Simulation summary

Compound	Symmetry	Case	lab value	Functional	Remark	E_vac − E_VBM [eV]
Ge2Sc2Se5	P-3m1	sheet, 1 layer	-	rev-vdW-DF2	-	6.0
ordered Cd0.75Hg0.25Cl1.25Br0.75	Cm	free-standing 2D crystal, 1L nanosheet	-	HSE06@PBE	-	8.2
ordered Sn0.5Ge0.5(11-20) surface	R-3m	4.3 Å film with H-terminated surfaces	-	LDA	-	5.1
MoS2	-	neutral S monovacancy in a sheet, 36 atoms/cell	-	PBE	-	5.8
In2AlP2Sb(11-20) surface	P-3m1	film 3.8 angstroms in thickness	-	PBEsol	-	4.6
β-Si3N4(0001) surface	P63/m	film 7.3 angstroms in thickness	-	vdW-DF-C09	-	5.8
sphalerite-type CdTe(110) surface	-	film 6.9 angstroms in thickness	ionisation energy 5.79 eV (single crystal, (110) face, 1x1 surface)	PBE	-	5.2
ZnSiSb2	P3m1	(11-20) surface, 8.6 Å film	-	LDA	-	4.7
beta-GaSe	-	free-standing 2D crystal, 2 monolayers	GaSe (P-6m2): ionisation energy 5.4 eV (ultraviolet photoemission in ultrahigh vacuum)	HSE06	-	5.9
SiCO4(110) surface	C2221	film 13.3 angstroms in thickness	-	PBE+D3(BJ)	-	8.1
SnPtS2Se2	C2/m	sheet, 2 layers	-	HSE06@PBE	-	5.8
Al4GeO8(001) surface	C2/m	film 7.6 angstroms in thickness	-	LDA	-	6.9
Sn2GeSeTe2(11-20) surface	P3m1	film 6.5 angstroms in thickness	-	PBEsol	-	4.8
Bi2InSb3Te9	Cm	free-standing 2D crystal, 2 monolayers	-	PBE+D3(BJ)	doubtful	4.8
rock salt MgS(110) surface	-	film 5.5 angstroms in thickness	-	r2SCAN+D3(BJ)	-	4.9
alpha-ZnCl2(110) surface	-	film 10.3 angstroms in thickness	-	PBE	-	7.7